First-principles data

Calculations on ordered PbZr$_{0.5}$Ti$_{0.5}$O$_{3}$ [I4mm] (-1.6% biaxial strain in the (001) plane) with DFT (LDA) yield a hole conductivity effective mass (directional harmonic mean) of 0.482 m_0.
Calculations on ordered Si$_{0.5}$Ge$_{0.5}$ [Cm] (-1.5% uniaxial strain along [100]) with DFT-PBEsol yield an a-axis lattice constant of 10.77 Å, a b-axis length of 3.930 Å, a lattice constant c of 12.99 Å, a mass density of 3.652 g/cm3, a mean nearest-neighbor separation of 2.372 Å and a shortest center-to-vertex distance in the Ge coordination polyhedron of 2.353 Å.
With GW (G0W0@PBEsol), we obtain for GaAlBN$_{3}$ [P3m1] a theoretical minimum direct energy gap of 4.594 eV.
Calculations on Ge$_{2}$Si$_{3}$C$_{3}$Sn$_{2}$ [R3m] (-1% biaxial strain in the (0001) plane) with DFT (LDA) yield a mean atomic volume of 15.8 Å³ per atom.
With PET-OMat-S (machine-learned potential), we obtain for TaWTi$_{2}$Si$_{4}$ [Pmm2] (+2% biaxial strain in the (100) plane) a mean atomic volume of 15.4 Å³ per atom.
Calculations on SbNb$_{2}$AsO$_{10}$ [Pm] with PET-OMAD-S (machine-learned potential) yield a frequency of the lowest Γ-point optical mode (negative values denote imaginary frequencies) of 24.47 cm⁻¹.
With PBE0@PBE, we obtain for Ba$_{2}$SrZr$_{2}$SnO$_{9}$ [P3m1] (+1% biaxial strain in the (0001) plane) a theoretical band gap of 6.39 eV.
Calculations on SiC [Cm] with DFT-PBEsol yield a C-site bond length averaged over the 4 nearest neighbours of 1.798 Å.
Calculations on TaNbRu$_{5}$Pt [Pmm2] (-2% biaxial strain in the (001) plane) with DFT-PBEsol yield a theoretical band gap of 0.00 eV.
With r2SCAN+rVV10, we obtain for gold dioxide (AuO$_{2}$) [Fmmm] (-3% biaxial strain in the (001) plane) an a-axis lattice constant of 2.939 Å, a b-axis length of 6.323 Å, a lattice constant c of 9.788 Å, a mass density of 8.360 g/cm3, a mean nearest-neighbor separation of 1.947 Å and a shortest center-to-vertex distance in the O coordination polyhedron of 1.947 Å.
Calculations on ordered Sn$_{0.25}$Ge$_{0.25}$Si$_{0.5}$O$_{2}$ [Pmmm] with DFT-PBE yield a theoretical minimum direct energy gap of 1.793 eV.
Calculations on YScInN$_{3}$ [I4mm] with DFT-PBEsol yield a Debye temperature derived from elastic moduli of 589.1 K.
Calculations on niobium carbide (NbC) [P6$_{3}$/mmc] with DFT-PBE yield a mean atomic volume of 11.2 Å³ per atom. Experiment gives NbC (Fm-3m) a volume of 11.16 Å³/atom (diffraction).
Calculations on Fe2CoNi [P2/m] (+2% uniaxial strain along [010]) with DFT-PBEsol yield a mean atomic volume of 10.9 Å³ per atom.
With MACE-MPA-0 (machine-learned potential), we obtain for In2Ga3As5 [I-4m2] (+1.5% uniaxial strain along [110]) an E(ε) − E(0) of 0.700 meV/atom and a uniaxial tensile stress (negative in compression) of 0.597 GPa.
Calculations on ordered InSb$_{0.75}$P$_{0.25}$ [P$\bar{4}$3m] with r2SCAN+D3(BJ) yield a mean atomic volume of 32.2 Å³ per atom.